LuNi5 (P6/mmm): theory against experiment

### Lattice constant c
| source | value | notes |
|---|---|---|
| measured | 3.969 Å | diffraction |
| PBE | 3.957 Å | calculated |
| r2SCAN | 3.912 Å | calculated |
| PBEsol | 3.896 Å | calculated |

### Lattice constant a
| source | value | notes |
|---|---|---|
| measured | 4.832 Å | - |
| measured | 4.834 Å | diffraction |
| PBE | 4.839 Å | calculated |
| r2SCAN | 4.789 Å | calculated |
| PBEsol | 4.76 Å | calculated |

### Volume
| source | value | notes |
|---|---|---|
| measured | 13.39 Å³/atom | diffraction |
| PBE | 13.37 Å³/atom | calculated |
| SevenNet-l3i5 (machine-learned potential) | 13.21 Å³/atom | calculated |
| PET-OMat-S (machine-learned potential) | 13.17 Å³/atom | calculated |
| SevenNet-0 (machine-learned potential) | 13.19 Å³/atom | calculated |
| r2SCAN | 12.91 Å³/atom | calculated |
| MACE-MPA-0 (machine-learned potential) | 13.28 Å³/atom | calculated |
| BEEF-vdW | 13.57 Å³/atom | calculated |
| PBEsol | 12.75 Å³/atom | calculated |